| compound | space group | system | theory | remark | result | experiment |
|---|---|---|---|---|---|---|
| K2N2Cl | No. 12 | - | LDA | - | average volume per atom 21 Å³ per atom | - |
| La2GaTe | Cmcm | - | r²SCAN | - | formation energy from the elements -1.3 eV per atom | - |
| K3ZnF6 | No. 2 | under biaxial strain of +3% in the (001) plane | r²SCAN | - | energy relative to the unstrained structure 1.518 meV/atom; direction-averaged in-plane stress σip (positive for tension) 0.137 GPa | - |
| WNb | No. 227 | at the lattice parameters of TaNb | MS0 | - | D(E) averaged from about 0.2 eV below to about 0.2 eV above EF 0.740 states/eV per atom; Fermi-surface average of vF 6.583 10⁵ m/s | - |
| InGa3Te2Se2 | No. 160 | - | LDA | - | formation energy from the elements -0.4 eV per atom | - |
| γ-TaNO | - | - | PBEsol | - | formation energy from the elements -2.0 eV per atom | - |
| Mg3Rh3In | No. 166 | - | LDA | - | formation energy from the elements -0.5 eV per atom | - |
| TaZr2 | No. 191 | - | HSE06 | - | bulk modulus K 128 GPa | - |
| Sr2CN2F2 | No. 164 | - | PBEsol | - | average volume per atom 17 Å³ per atom | - |
| SrO2 | No. 71 | at the lattice parameters of CaO2 | DD-RSH-CAM | - | computed Eg^dir 6.670 eV | - |
| TiZnAl2 | No. 139 | - | SevenNet-l3i5 (machine-learned potential) | - | average volume per atom 16 Å³ per atom | - |
| Sr2AlVO6 | No. 225 | - | PBEsol | doubtful | electron band mass 1.18 m0 | - |
| Sr2Ca2Mg2AsP3 | Cm | +0.75% shear strain between [001] and [010] | HSE06 | - | computed band gap Eg 1.8 eV | - |
| rutile ZnF2 | No. 136 | - | HSE06@PBE | - | computed Eg^dir 6.099 eV | band gap 7.0 eV |
| Cs3RbAu2HCl | No. 6 | - | r²SCAN | doubtful | hole effective mass mh* harmonically averaged over directions 1.181 m0 | - |
| TaWMo2As4 | No. 25 | at the lattice parameters of TaWMo2P4 | MS-PBEl | - | D(E) averaged from about 0.2 eV below to about 0.2 eV above EF 0.436 states/eV per atom | - |
| Bi6WO12 | No. 148 | applied [1-100]–[11-20] shear of +3% | PBEsol | - | εs 59 | - |
| Ga5AlSb6 | Pmm2 | - | r²SCAN | - | average volume per atom 29 Å³ per atom | - |
| BAl2N3 | No. 44 | - | r²SCAN | - | mean electronic dielectric constant ε∞ 4.467; directionally averaged long-wavelength refractive index 2.114 | - |
| MoSi2-type Ti2Pd | I4/mmm | +1.5% biaxial strain in the (110) plane | r²SCAN | - | lattice parameter along the a axis 3.106 angstrom; unit cell dimension c 10.07 angstrom; ρ_calc 6.916 g cm⁻³; mean NN distance 2.721 angstrom; shortest Pd–neighbor distance in the first coordination shell 2.721 angstrom; longest Pd–neighbour distance in the first coordination sphere 2.772 angstrom | unstrained Ti2Pd (MoSi2 type, I4/mmm): a = 3.095 Å |
| TlSiO3 | P-31m | - | PBEsol | - | formation energy from the elements -1.5 eV per atom | - |
| ScZrRuRh | No. 216 | - | revTPSS | - | D(E) averaged from about 0.2 eV below to about 0.2 eV above EF 0.340 states/eV per atom | - |
| YAg2Zn2 | I4/mmm | +2.4% biaxial strain in the (110) plane | r²SCAN | - | lowest zone-centre optic mode frequency (negative when imaginary) 84.93 1/cm | - |
| Sn2C | No. 119 | - | vdW-DF-cx | - | computed band gap Eg 0.0 eV | - |
| orthorhombic LaTaO4 | - | under biaxial strain of +1.5% in the (100) plane | r²SCAN | - | average volume per atom 14 Å³ per atom | unstrained LaTaO4 (Cmc21): volume 13.61 Å³/atom (diffraction) |
| CsAcTeSe | No. 160 | uniaxial strain ∥ [11-20]: +0.5% | PBEsol | - | εs 12 | - |
| YCo3B2 | No. 191 | under an applied pressure of 15 GPa | r²SCAN | - | D(E) averaged from about 0.2 eV below to about 0.2 eV above EF 0.484 states/eV per atom | - |
| InAl5Sb6 | C222 | - | PBEsol | - | lowest zone-centre optic mode frequency (negative when imaginary) 47.20 1/cm; isotropic average of the lattice thermal conductivity tensor at 300 K 17.34 W/mK; mean κ_lat of the monoisotopic crystal at T = 300 K 17.49 W/mK | - |
| TiMoS3Te | No. 156 | under an applied pressure of 4 GPa | rVV10 | - | computed band gap Eg 0.0 eV | - |
| Hf3NbC2N2 | No. 187 | - | SevenNet-l3i5 (machine-learned potential) | - | elastic modulus C44 107.7 GPa; Poisson's ratio νH in the Hill approximation 0.280; polycrystalline longitudinal sound velocity 5.856 km s⁻¹; polycrystalline transverse sound velocity 3.238 km s⁻¹; θD^el 468.2 K | - |
| GaBP2 | No. 160 | under biaxial strain of +2% in the (0001) plane | evGW@r2SCAN | - | computed band gap Eg 1.6 eV | - |
| PbLaAuSeTe2 | No. 63 | at the lattice parameters of PbLaAgSeTe2 | r²SCAN | - | lowest zone-centre optic mode frequency (negative when imaginary) -42.94 1/cm | - |